| formula | symmetry | case | theory | remark | result | measured |
|---|---|---|---|---|---|---|
| Mo4AlSn | I422 | - | MACE-MPA-0 (machine-learned potential) | - | ΔE_f 0.26 eV per atom | - |
| Ba6SiGeO2 | I-42m | +3% uniaxial strain along [110], other dimensions held | HSE12s | - | calculated E_gap 0.24 eV | - |
| GdFeO3-type TiLaO3 | - | - | r2SCAN | - | lattice constant a 5.612 Å; unit-cell parameter b 7.892 Å; lattice constant c 5.561 Å; crystallographic density D_x 6.332 g/cc; mean nearest-neighbour distance 2.102 Å; minimum first-shell distance around O 2.006 Å | a = 5.644, b = 5.588, c = 7.901 Å (orthorhombic perovskite, GdFeO3-type, 8 K, Pbnm setting, high-resolution neutron powder diffraction, on the paper's own axes) |
| Ga6Mn | Cmcm | - | MACE-MPA-0 (machine-learned potential) | - | volume per atom 16.6 Å³ per atom | - |
| InTlLaAsSe4 | P2/m | - | TM | - | density of states within about 0.2 eV of the Fermi energy 0.078 states/eV per atom | - |
| Hg3SeTe2 | C2 | - | HSE06 | - | calculated E_gap 0.79 eV | - |
| ZnInGaSe3Te | P1 | - | r2SCAN | - | volume per atom 27.8 Å³ per atom | - |
| Bi-IV | Cmce | -1% uniaxial strain along [010] | PBEsol | - | density of states within about 0.2 eV of the Fermi energy 0.553 states/eV per atom; strain energy per atom 0.497 meV per atom; uniaxial stress σ (positive in tension) -0.451 GPa | - |
| Pt2NiFe9Mn3 | Cm | - | PBEsol | doubtful | average distance from the Pt site to its 12 nearest neighbors 2.581 Å | - |
| AlPtV | P63/mmc | spins ferromagnetic | PBEsol | - | volume per atom 14.1 Å³ per atom | - |
| CuTiB | P-3m1 | - | r²SCAN-L | - | ΔE_f -0.43 eV per atom | - |
| ZrSSe | R3m | - | optB88-vdW | - | volume per atom 24.4 Å³ per atom | - |